1. trigonal ScInW₂O₈ (scandium indium tungsten oxide) in P3̄m1, #164: r²SCAN (remark: doubtful) hole eff. mass (directional harmonic avg.) 3.994 m0
2. triclinic In₇PAs₆ in P1, #1, silicon replacing arsenic (Si(As)) (site 2 of 6), 1-in-12 replacement: LAK theoretical widest band gap in the vicinity of the Fermi level 0.604 eV, theoretical gap between the highest occupied and lowest unoccupied levels 0.000 eV
3. trigonal Mo₃SnS₆Se₂ in P3m1, #156, aluminum replacing tin (Al(Sn)), 1-in-4 replacement: GFN1-xTB (tight binding) electronic density of states near the Fermi level (within about 0.4 eV) 0.275 states/eV per atom
4. tetragonal CrMn₂Si (chromium manganese silicide) in P4/mmm, #123, (110) facet, 7.9 Å thick film: MACE-MPA-0 (machine-learned potential) surface energy per unit area 1.9 J m-2
5. hexagonal SrRh₆GeAs₃ in P6̄m2, #187, tin replacing arsenic (Sn(As)), 1-in-9 replacement: r²SCAN lattice constant a 7.262 Å, c-axis lattice parameter 3.858 Å, mean dopant-site bond length (CN = 6) 2.641 Å, volume change per atom 1.363 %
6. HfPd2Au in P4/mmm, (110) surface, 4.8 Å film: TM (remark: doubtful) electronic density of states near the Fermi level (within about 0.2 eV) 0.471 states/eV per atom
7. rhombohedral MnC₂O₆ in R3̄, #148, 2D form, 2-layer-thick film: LDA max. atomic spin moment ms 2.934 μB
8. In3B2PAs4 in Imm2, (100) surface, 7.6 Å film: rev-vdW-DF2 electronic density of states near the Fermi level (within about 0.2 eV) 0.121 states/eV per atom
9. MgPt2Ni in P4/mmm, neutral Ni-on-Pt antisite, 32-atom cell, from the pure elements: SevenNet-l3i5 (machine-learned potential) defect formation enthalpy ΔHf 0.8 eV
10. cubic PtAsN in P2₁3, #198: PET-OMAD-S (machine-learned potential) K0 201 GPa
11. Zr₂SeTe₃, 2D form: OFR2 ionization potential 4.9 eV
12. Hf2Ge in I4/mcm: r²SCAN lattice constant a 6.607 Å, c-axis lattice parameter 5.276 Å; vs measured: a = 6.596, c = 5.291 Å (polycrystal, X-ray powder diffraction)